First-principles data

Calculations on Ca2Au4Zn5 (space group Fmmm) with r2SCAN yield a ρλ along the worst axis of 15.3 ×10⁻¹⁶ Ω m². With r²SCAN+rVV10, we obtain for KTlBr4 (space group Pnna) an electron effective mass me* along the b direction of 0.46 m_0, an electron effective mass along the c axis of 0.47 m_0 and a me*[100] of 0.47 m_0. Calculations on Na3NiCr3S8 (space group R-3m) with r²SCAN shifted to the HSE06 gap yield a refractive index for 589 nm light polarised normal to the c axis of 2.98 and a nc(589 nm) of 2.52. In experiments on Y2O3 (Ia-3), the longitudinal speed of sound is 6.931 km/s (polycrystal, 99.7% dense, ultrasonic), the transverse speed of sound is 3.712 km/s (polycrystal, 99.7% dense, ultrasonic) and the Debye temperature is 465 K (cubic, single crystal). With r2SCAN, we obtain for cubic yttria (space group Ia-3) a B/G ratio of 2.25, a P-wave velocity VP of 6.87 km s⁻¹, a transverse sound velocity of 3.63 km s⁻¹, a Debye-averaged speed of sound of 4.06 km s⁻¹, a TD of 490 K and an amorphous limit of the lattice thermal conductivity of 1.3 W/(m·K). Calculations on BiGaO3 (space group Pcca) with r2SCAN yield a K0 of 94 GPa. Calculations on RbLiRuO4 (space group P6_3) with r2SCAN yield a V/N of 17.6 Å³/atom. With r2SCAN, we obtain for La2IrCu2 (space group C2/m) a Cu 3d orbital occupancy per atom of 9.7 and an occupied Cu 3d band center relative to the Fermi level of -3.00 eV. With r²SCAN+SOC, we obtain for C13H14BN3O (space group P1) a spin-orbit-induced spin splitting in the valence band of 0.00 meV and a conduction-band spin splitting of 0.00 meV.